C<sub>5</sub>H<sub>3</sub>ClN<sub>2</sub>O<sub>2</sub> in No. 1, at 4 GPa by r2SCAN+D3(BJ) -> V/N 9.5 Å³ per atom; vs lab value: C5H3ClN2O2 (P1) at ambient pressure: volume 11.50 Å³/atom (100 K, diffraction)
SiGeO4 in Cc by GGA-PBEsol -> V/N 15.6 Å³ per atom